Computed values

As measured, unstrained TaC (Fm-3m) has a volume of 11.04 Å³/atom (diffraction). Within PBEsol, cubic TaC ((001)-plane biaxial strain: +1.6%) is found to have an average volume per atom of 11.3 Å³ per atom. CsBH2F2 in P1 was studied in rSCAN (remark: doubtful: it includes the strain energy of another functional's geometry), where its relative energy E_rel (reference: Imm2 ordering) equals -22.44 meV/atom. Pt2Co2GeSi3 in Pm (+3.6% shear strain between [001] and [010]) was studied in r²SCAN+rVV10, where its average DOS within approximately ±0.2 eV of the Fermi level equals 0.203 states/eV per atom. Within PBEsol, Be3Mg3SeTe5 in P3m1 (remark: doubtful) is found to have an electron effective mass of 0.22 m₀. CSe2 in Pnma (at 2 GPa) was studied in rVV10, where its average volume per atom equals 24.6 Å³ per atom. C₂₈H₂₄N₂O₄S₄ in P1̄ (at 1 gigapascals) was studied in PBEsol+D3(BJ), where its calculated Eg (direct) equals 1.223 eV. In experiments on unstrained Al4SiC4 (P63mc), the volume is 11.20 Å³/atom (298 K, diffraction). alpha-Al₄SiC₄ (+2% [0001] uniaxial strain) was studied in SevenNet-l3i5 (machine-learned potential), where its average volume per atom equals 11.6 Å³ per atom. Within PBEsol, MnFe₂Co in I4/mmm (remark: doubtful) is found to have an average DOS within approximately ±0.2 eV of the Fermi level of 0.986 states/eV per atom, a ⟨vF⟩ of 2.587 10⁵ m/s, a spin polarization ratio near the Fermi energy of 5.37 %, a G_Hill of 138.5 GPa, a Hill-averaged Young's modulus of 333.1 GPa and a second-order elastic constant C11 of 293.4 GPa. HgZnSSe in R3m was studied in PBEsol, where its bulk modulus B0 equals 60 GPa. In2AlN3 in P3m1 (+0.5% uniaxial strain along [0001]) was studied in HSE06@PBE, where its calculated energy band gap equals 1.28 eV. Measurements on AgAlS2 (P3m1) find a volume of 18.14 Å³/atom (diffraction). AgAlS₂ in Amm2 was studied in SevenNet-l3i5 (machine-learned potential), where its average volume per atom equals 21.9 Å³ per atom. Within MEAM (force field), Pd₃Co in P6₃/mmc ((0001)-plane biaxial strain: -0.75%) is found to have an average volume per atom of 13.5 Å³ per atom. Within PET-OMat-S (machine-learned potential), NiRu₄ in I4/mmm (remark: without LO-TO splitting) is found to have a highest-frequency Γ mode without LO–TO splitting of 235 cm^-1. As measured, TaSe2 (P63mc) has a = 3.436, c = 25.532 Å (4Hc). As measured, TaSe2 (2H, P63/mmc) has a density of 8.669 g/cm³. Within r²SCAN+D3(BJ), 4Hc-TaSe₂ in P6₃mc is found to have an a-axis length of 3.450 Å, a unit-cell parameter c of 25.68 Å, a ρ_calc of 8.503 g cm⁻³, a mean nearest-neighbor separation of 2.593 Å, a shortest Ta nearest-neighbour distance of 2.591 Å and a maximum first-shell bond length around tantalum of 2.596 Å. Mg₃Sc₂Co₂ in C2/m (-2.4% uniaxial deformation along [001], cell otherwise fixed) was studied in r2SCAN, where its average DOS within approximately ±0.2 eV of the Fermi level equals 0.583 states/eV per atom, its E(ε) − E(0) equals 3.432 meV/atom and its uniaxial tensile stress (negative in compression) equals -2.442 GPa. CoAu₇Si₂ in I4/mmm (using the CoPt₇Si₂ cell parameters) was studied in PBEsol+SOC, where its magnetic moment per atom equals 0.17 μ_B/atom. Within rev-vdW-DF2, MgTaAu₆ in P4/mmm is found to have an E_f of -0.09 eV/atom. Within MACE-MPA-0 (machine-learned potential), Sc₆Ga₂N in Fm3̄m is found to have a polycrystalline longitudinal elastic wave velocity vl of 6.034 km s⁻¹, a shear sound speed (polycrystalline) of 3.615 km s⁻¹ and a Debye temperature ΘD from the average sound velocity of 446.0 K. PtSbSe in Pmn2₁ was studied in HSE06, where its calculated energy band gap equals 0.00 eV. PdPtB in Fdd2 was studied in PET-MAD-S 1.6 (machine-learned potential), where its shear sound speed (polycrystalline) equals 1.713 km s⁻¹ and its Debye temperature ΘD from the average sound velocity equals 245.6 K. Within LDA, Zn₃GeS₂Se₂ in Cmmm is found to have an average DOS within approximately ±0.2 eV of the Fermi level of 0.129 states/eV per atom. Within r2SCAN, Nb₂C in P3̄m1 (biaxially strained by +2.25% in the (101̄0) plane, cell otherwise fixed) is found to have an average DOS within approximately ±0.2 eV of the Fermi level of 0.318 states/eV per atom, a ⟨vF⟩ of 3.395 10⁵ m/s, an E(ε) − E(0) of 23.51 meV/atom and a mean in-plane normal stress in the tension-positive convention of 11.16 GPa. Within MACE-MPA-0+D3(BJ) (machine-learned potential), ScBiH2ClI3 in P3m1 is found to have an average volume per atom of 23.1 Å³ per atom. Within evGW0@PBEsol, SnPtS₂Se₂ in Pm is found to have a calculated Eg (direct) of 1.087 eV. Within r2SCAN, Cd3ZnTe4 in R3m is found to have a reciprocal of the direction-averaged inverse hole effective mass of 0.219 m₀. BaLaNS in Pca2₁ was studied in AM05, where its electron effective mass equals 0.57 m₀. Al₅SiTe₄ in I4/m was studied in PET-OMat-S (machine-learned potential), where its E_f equals -0.12 eV/atom. Experiment gives unstrained C2H10N2O5 (P21212) a volume of 8.12 Å³/atom (diffraction). Within SevenNet-0+D3(BJ) (machine-learned potential), oxammite (C₂H₁₀N₂O₅) ((100)-plane biaxial strain: +0.8%) is found to have an average volume per atom of 8.2 Å³ per atom. Within PBEsol, Tl₂MnF₄ in I4/mmm (using the Cs₂MnF₄ cell parameters) (remark: doubtful: two programs disagree under PBEsol) is found to have a calculated energy band gap of 0.70 eV. VMo₃Se₆Te₂ in P3m1 was studied in rev-vdW-DF2, where its magnetic moment per atom equals 0.07 μ_B/atom. Be₂Zn₃S₃Te₂ in R3m was studied in r2SCAN, where its E_f equals -0.70 eV/atom. MnCuZn₆ in Fm3̄m was studied in r2SCAN (remark: not the ground state), where its average DOS within approximately ±0.2 eV of the Fermi level equals 0.381 states/eV per atom, its spin polarization ratio near the Fermi energy equals -38.09 % and its max. atomic spin moment ms equals 3.369 μB.